DFT results

- CGe3Pb4 (P-4m2), under biaxial strain of -1.5% in the (001) plane: HSEsol density of electronic states g(E) within roughly 0.2 eV on either side of the Fermi level 0.188 states/eV per atom, strain-induced change in total energy 3.233 meV per atom, average in-plane stress (tensile positive) -1.302 GPa
- Ca3ZnAl3Ga2 (P-62m): r²SCAN density of electronic states g(E) within roughly 0.2 eV on either side of the Fermi level 0.364 states/eV per atom
- RhTi3 (Pm-3n): LDA density of electronic states g(E) within roughly 0.2 eV on either side of the Fermi level 1.444 states/eV per atom
- AgY5 (P4/mmm): r²SCAN density of electronic states g(E) within roughly 0.2 eV on either side of the Fermi level 1.512 states/eV per atom, direction-averaged ωp 3.266 eV, in-plane Drude plasma frequency 3.677 eV, directionally averaged resistivity–mean free path product 13.83 10⁻¹⁶ Ω m², basal-plane ρλ 11.35 10⁻¹⁶ Ω m², product of resistivity and electron mean free path along the c direction 24.62 10⁻¹⁶ Ω m²
- NbPt2 (Immm), under biaxial strain of +1.6% in the (001) plane: SOGGA11 density of electronic states g(E) within roughly 0.2 eV on either side of the Fermi level 0.583 states/eV per atom, mean Fermi velocity ⟨vF⟩ 5.948 10⁵ m/s, strain-induced change in total energy 10.80 meV per atom, average in-plane stress (tensile positive) 7.014 GPa
- Ag3Ga (P-6m2): LDA+SOC density of electronic states g(E) within roughly 0.2 eV on either side of the Fermi level 0.225 states/eV per atom
- Cu2FeZn4 (I4/mmm): LDA (remark: doubtful: the run may have ended in a false, metastable or unconverged electronic or spin state) density of electronic states g(E) within roughly 0.2 eV on either side of the Fermi level 0.797 states/eV per atom, max. atomic spin moment ms 0.000 μB
- D019 Fe3Ga, under biaxial strain of +1.6% in the (10-10) plane: optB86b-vdW density of electronic states g(E) within roughly 0.2 eV on either side of the Fermi level 0.750 states/eV per atom, spin polarisation in the vicinity of the Fermi level -3.64 %, max. atomic spin moment ms 2.200 μB [experiment: unstrained Fe3Ga (Fm-3m): ordered moment 2.18 μB (for Fe, 298 K, site D)]
- PtSSe (P-3m1): rVV10 density of electronic states g(E) within roughly 0.2 eV on either side of the Fermi level 0.123 states/eV per atom
- ScZnGaSi (Pmmm), on the lattice of ScZnGaAl: HSE06 density of electronic states g(E) within roughly 0.2 eV on either side of the Fermi level 0.358 states/eV per atom
- Sr2Zn3Al (Cm): GGA-PBEsol density of electronic states g(E) within roughly 0.2 eV on either side of the Fermi level 0.565 states/eV per atom, Voigt–Reuss–Hill shear modulus 23.26 GPa, Young's modulus E in the Hill approximation 58.90 GPa, direction-averaged ωp 3.553 eV, directionally averaged resistivity–mean free path product 20.61 10⁻¹⁶ Ω m², Poisson's ratio νH in the Hill approximation 0.266
- Cu2SrZn (R-3m): r²SCAN density of electronic states g(E) within roughly 0.2 eV on either side of the Fermi level 0.424 states/eV per atom, mean Fermi velocity ⟨vF⟩ 7.429 10⁵ m/s, direction-averaged ωp 6.156 eV, in-plane Drude plasma frequency 7.106 eV, c-axis Drude plasma frequency 3.563 eV, directionally averaged resistivity–mean free path product 11.43 10⁻¹⁶ Ω m²
- Pd3InSnSe2 (R-3m): SG4 density of electronic states g(E) within roughly 0.2 eV on either side of the Fermi level 0.601 states/eV per atom
- TaPdZn2 (P4/mmm): rVV10 density of electronic states g(E) within roughly 0.2 eV on either side of the Fermi level 0.409 states/eV per atom, mean Fermi velocity ⟨vF⟩ 5.332 10⁵ m/s
- MgAg2SnSe4 (P-42m), +3% uniaxial strain along [001]: GGA-PBEsol density of electronic states g(E) within roughly 0.2 eV on either side of the Fermi level 0.109 states/eV per atom, strain-induced change in total energy 1.842 meV per atom, longitudinal stress in uniaxial tension (+) or compression (−) 0.767 GPa
- CaCo2P2 (I4/mmm): LDA density of electronic states g(E) within roughly 0.2 eV on either side of the Fermi level 0.671 states/eV per atom, spin polarisation in the vicinity of the Fermi level 7.32 %, max. atomic spin moment ms 0.478 μB [experiment: ordered moment 0.32 μB (for Co, by neutron diffraction, on a powder)]